LiPtF6 (R-3): theory against experiment

Lattice constant c. In the lab it is 13.656 Å (299 K, synchrotron powder XRD) and 13.592 Å (single crystal, 100 K, single-crystal X-ray diffraction). Calculations give 6.868 Å with r²SCAN, 13.5 Å with PBEsol and 13.68 Å with PBE.

Lattice constant a. Experiment gives 5.024 Å, 5.027 Å (299 K, synchrotron powder XRD) and 4.975 Å (single crystal, 100 K, single-crystal X-ray diffraction). Calculations give 5.179 Å with PBE and 5.053 Å with PBEsol.